Ba2LaTaO6 in Fm-3m; r2SCAN; density ρ: 6.97 g/cm3; energy relative to the most stable decomposition products: 24 meV atom⁻¹; cohesive energy: 6.65 eV atom⁻¹
trigonal F3 Rb1 Sn1 in P31c, No. 159; PBEsol; density ρ: 3.53 g/cm3
MgPd2Sn in Fm-3m; PBE; density ρ: 8.59 g/cm3; energy relative to the most stable decomposition products: -44 meV atom⁻¹; cohesive energy: 3.69 eV atom⁻¹; electronic DOS g(EF): 0.36 per eV per atom
triclinic F5 I1 Si1 in P1, No. 1; r2SCAN+D4; magnetic moment: 0.00 Bohr magnetons per atom
rhombohedral Bi6 Ca3 Cl8 Te2 in R-3m, No. 166; r2SCAN+rVV10; density ρ: 5.28 g/cm3; energy relative to the most stable decomposition products: 65 meV atom⁻¹; cohesive energy: 3.46 eV atom⁻¹
orthorhombic Cl1 Hf1 I2 in Amm2, No. 38; HSE06; magnetic moment: 0.00 Bohr magnetons per atom
cubic Al8 Ni3 Pt5 in Pm-3m, No. 221; PBE; bulk elastic modulus: 176 GPa
rhombohedral Ag1 Gd1 O2 in R-3m, No. 166; r2SCAN; maximum local magnetic moment: 6.86 Bohr magnetons; volume magnetization μ0M: 0.00 T; magnetic energy difference ΔE = E_other − EFM (lowest-energy other order): -4 meV per magnetic atom
spinel Mn2FeO4 in I41/amd, No. 141; r2SCAN+U; maximum local magnetic moment: 3.74 Bohr magnetons; volume magnetization μ0M: 0.61 T; abs(P(EF)): 100 %; magnetic energy difference ΔE = E_other − EFM (lowest-energy other order): -234 meV per magnetic atom [observed: Mn2FeO4 (spinel): saturation moment per atom = 0.221 μB]
monoclinic manganese trihydroxide in Cc, No. 9; r2SCAN+U+rVV10; density ρ: 3.40 g/cm3; energy relative to the most stable decomposition products: 22 meV atom⁻¹
orthorhombic Ca1 In1 Rh1 in Pnma, No. 62; r2SCAN; volume: 21.8 A^3/atom
tetragonal Br2 Cl4 K2 Re1 in I4/m, No. 87; r2SCAN+rVV10; density ρ: 3.84 g/cm3; energy relative to the most stable decomposition products: 0 meV atom⁻¹; cohesive energy: 3.49 eV atom⁻¹
K3Rh8As4Te4 in I4/mmm; r2SCAN+rVV10; theoretical energy band gap: 0.00 eV
hexagonal Cr1 Mn2 Na1 O6 in P63/m, No. 176; r2SCAN+rVV10; ΔEf: -2.19 eV atom⁻¹
monoclinic MgF2·4H2O in C2/m, No. 12; r2SCAN+D3; ΔEf: -1.58 eV atom⁻¹
Y3Ni2Ge3Si in Amm2; r2SCAN; ΔEf: -0.79 eV atom⁻¹
orthorhombic Cu1 S3 Ta1 in Pnma, No. 62; r2SCAN; magnetic moment: 0.00 Bohr magnetons per atom
ErScIr4Si4 in Pmma; PBE; bulk elastic modulus: 186 GPa
Eu2PF2 in P-3m1; PBE; density ρ: 6.17 g/cm3; energy relative to the most stable decomposition products: -3 meV atom⁻¹; cohesive energy: 4.67 eV atom⁻¹; electronic DOS g(EF): 1.43 per eV per atom
monoclinic La2 Li1 O6 Sb1 in P21/c, No. 14; r2SCAN; volume: 12.9 A^3/atom [observed: volume = 12.81 Å³/atom (diffraction)]
monoclinic Co1 F6 Fe1 in P21/c, No. 14; r2SCAN+U; density ρ: 3.83 g/cm3; energy relative to the most stable decomposition products: 0 meV atom⁻¹
Ca4CoO5 in P21/m; r2SCAN; magnetic moment: 0.00 Bohr magnetons per atom
orthorhombic K2 S2 Zn1 in Ibam, No. 72; HSEsol; theoretical energy band gap: 3.78 eV [observed: band gap = 3.9 eV (powder, diffuse reflectance)]
CsCuZrS3 in Cmcm; PBE; volume: 24.5 A^3/atom